Formula  Space group  Case  Theory  Result  expt.
C2 Nb1 Sc1  No. 166  -  PBE  length of lattice vector a 3.202 Å; unit cell dimension c 15.92 Å; D_calc 5.705 g cm⁻³; mean nearest-neighbor separation 2.255 Å; shortest C nearest-neighbour distance 2.233 Å; longest C bond length in the first coordination shell 2.319 Å  -
RbMnSb  P4/nmm  -1.5% biaxial strain in the (001) plane  PBEsol  length of lattice vector a 4.497 Å; unit cell dimension c 8.708 Å; D_calc 4.944 g cm⁻³; mean nearest-neighbor separation 2.981 Å; shortest Sb nearest-neighbour distance 2.709 Å; longest Sb bond length in the first coordination shell 2.709 Å  unstrained RbMnSb (P4/nmm): a = 4.733, c = 8.464 Å (diffraction)
C2 Si1 V1  No. 156  treated as non-magnetic  PBE  length of lattice vector a 3.119 Å; unit cell dimension c 5.278 Å; D_calc 3.849 g cm⁻³; mean nearest-neighbor separation 1.914 Å  -
rhombohedral LaFeO3  R-3c  at 2 GPa  PBEsol  length of lattice vector a 5.532 Å; unit cell dimension c 13.21 Å; D_calc 6.908 g cm⁻³; mean nearest-neighbor separation 2.058 Å; shortest La nearest-neighbour distance 2.375 Å; longest La bond length in the first coordination shell 2.375 Å  LaFeO3 (orthorhombic perovskite, Pbnm, Pnma) at ambient pressure: density = 6.705 g/cm³ (powder, XRD Rietveld refinement)